First-principles data

Co$_{2}$IrNi$_{2}$ (space group P4/m, #83), 1/1 superlattice
functional: MS-B86bl
remark: doubtful: it includes the strain energy of another functional's geometry
energy of formation: 0.00 eV per atom

ZrSnPt2S2Se6 (space group Pm), 2 + 2 superlattice
functional: r²SCAN+D3(BJ)
mean electron mass: 0.58 electron masses

VCrN (space group P-31m), 2 + 2 superlattice
functional: HSE06
calculated band gap: 0.00 eV

CaMgP$_{4}$Pb$_{2}$ (space group I-4, #82), 1/1 superlattice
functional: LDA
calculated band gap: 0.41 eV

A-Ce$_{2}$O$_{3}$
functional: r2SCAN
volume: 15.3 Å³ per atom
lab value: Ce2O3 (P321): volume 15.80 Å³/atom (diffraction)

BaMgSi$_{2}$SrZn (space group Pm, #6), 2/2 superlattice
functional: HSE06
remark: doubtful: it includes the strain energy of another functional's geometry
energy of formation: -0.40 eV per atom

CoFe$_{2}$Ni$_{4}$Pd (space group P4/mmm, #123), 1/1 superlattice
functional: HSE06
density of states within about 0.4 eV of the Fermi level: 0.215 states/eV per atom
spin polarisation near the Fermi level: -11.52 %
largest spin moment on one atom: 3.370 μB

AlGaNb$_{2}$Ta$_{2}$ (space group P-6m2, #187), 1/1 superlattice
functional: WC
remark: doubtful: it includes the strain energy of another functional's geometry
energy of formation: -0.18 eV per atom

wurtzite CGe
functional: PBEsol+D3(BJ)
volume: 11.9 Å³ per atom

AlB2-type B$_{2}$W
functional: r2SCAN
calculated band gap: 0.00 eV
lab value: B2W (P63/mmc): band gap 0 eV (metallic, no gap)

rock-salt SZn
functional: PBEsol
volume: 15.8 Å³ per atom
lab value: SZn (16-layer polytype, P63mc): volume 19.78 Å³/atom (diffraction)

YNi2SiGe (space group Pma2), 2 + 2 superlattice
functional: HSE06
volume: 15.2 Å³ per atom

Co2TeSeS2 (space group Pm), 1 + 1 superlattice
functional: MACE-MPA-0 (machine-learned potential)
volume: 16.5 Å³ per atom

MoNi$_{3}$ (space group P4/mmm, #123)
functional: RPA@r²SCAN
remark: doubtful: it includes the strain energy of another functional's geometry
energy of formation: 0.05 eV per atom

AlScTe$_{3}$ (space group Imm2, #44), 1/1 superlattice
functional: MS1
volume: 40.7 Å³ per atom

NdCo2In (space group Pmma)
functional: PBEsol
remark: doubtful: the run may have ended in a false, metastable or unconverged electronic or spin state
density of states within about 0.4 eV of the Fermi level: 2.605 states/eV per atom
spin polarisation near the Fermi level: 34.24 %